Computed values

At the EAM (force field) level, rhombohedral Mg4Pt2PdAg (space group R-3m, no. 166) shows a V/N of 18.1 Å³/atom.

At the PET-OMat-S (machine-learned potential) level, orthorhombic Ir3Fe3Cu2 (space group Cmmm, no. 65) (-2.4% biaxial strain in the (001) plane) shows a V/N of 12.6 Å³/atom.

According to PBEsol, rhombohedral Zr6GaN (space group R-3, no. 148) has a V/N of 19.2 Å³/atom.

At the r2SCAN level, orthorhombic VTa2NiSi4 (space group Pmm2, no. 25) (at 3 GPa) shows a V/N of 13.8 Å³/atom.

At the WC level, cubic Hf3SbN (space group Pm-3m, no. 221) shows a V/N of 17.5 Å³/atom.

At the PBEsol level, rhombohedral GeSi4C2 (space group R3m, no. 160) shows a V/N of 14.1 Å³/atom.

At the HSE06 level, rock salt YN (space group Fm-3m, no. 225) (+1% uniaxial strain along [001]) shows a V/N of 14.6 Å³/atom. As measured, unstrained YN (Fm-3m) has a volume of 14.50 Å³/atom (diffraction).

According to r²SCAN+D3(BJ), triclinic WSeTe (space group P-1, no. 2) (C2/m order) has a V/N of 23.8 Å³/atom.

At the rev-vdW-DF2 level, trigonal Nb2VS2Se4 (space group P3m1, no. 156) shows a V/N of 20.8 Å³/atom.

At the MACE-MPA-0 (machine-learned potential) level, tetragonal IrPtPdSi3 (space group P4mm, no. 99) (remark: doubtful: it relaxed to a cell whose proportions differ from the given one's by over 8%) shows a V/N of 13.9 Å³/atom.

According to CHGNet 0.3.0 (machine-learned potential), Ba2SrRu3O9 (space group R-3m) (at 3 GPa) has a V/N of 13.6 Å³/atom.

According to PET-MAD-S 1.6+D3(BJ) (machine-learned potential), rhombohedral Ga2TeS (space group R3m, no. 160) (-2% uniaxial strain along [1-100]) has a V/N of 25.4 Å³/atom.